First-principles data

Rb2Ca2SbBi (space group P4mm), +3% uniaxial strain along [100] / HISS+SOC / calculated smallest direct gap 1.550 eV
KRb₃S₂ (space group P4̄m2) / PBEsol+D3 / calculated smallest direct gap 2.214 eV
Sc3InGa2N6 (space group Pmmm) / hybrid DFT (HSE06) / calculated smallest direct gap 1.659 eV
PtSn₂S₃Se₃ (space group P3m1), external pressure of 2 GPa / sX-LDA / calculated smallest direct gap 1.445 eV
Rb2CaMgF6 (space group Fm-3m), at 1.5 GPa / HISS / calculated smallest direct gap 10.52 eV
In2BiSbS6 (space group Pmn21), +0.75% biaxial strain in the (100) plane / GW (G₀W₀@HSE06) / calculated smallest direct gap 2.724 eV
AgF₂H (space group P6₃/mmc), applied [11̄00]–[0001] shear of +3% / RS-DDH / calculated smallest direct gap 6.161 eV
Sn₂Ge₂SSe₃ (space group R3m), +1.5% strain along the [112̄0] axis, no transverse cell relaxation / hybrid DFT (HSE06) / calculated smallest direct gap 0.523 eV / E_strained − E_unstrained 1.518 meV/atom / uniaxial stress (tension positive) 1.269 GPa
Au₃CsSe₂ (space group P3̄m1), fixed CsAu₃Te₂ cell / DFT-PBEsol (remark: doubtful: it relaxed to a cell whose proportions differ from the given one's by over 8%) / calculated smallest direct gap 2.369 eV
orthorhombic barium disilicide, -1.6% isotropic strain within the (010) plane / SG4 / calculated smallest direct gap 0.627 eV; vs expt.: BaSi2 (Pnma): smallest direct gap 1.39 eV (film, 500 nm, 295 K, direct absorption edge from photocurrent spectrum)
Sn₂ZrS₄Se₂ (space group P3m1), external pressure of 4 GPa / HSE06+D3(BJ) / calculated smallest direct gap 1.648 eV
AlK₂H₅ (space group P4/mmm) / HSE12 / calculated smallest direct gap 4.033 eV / hole effective mass (harmonic mean over directions) 0.917 m_0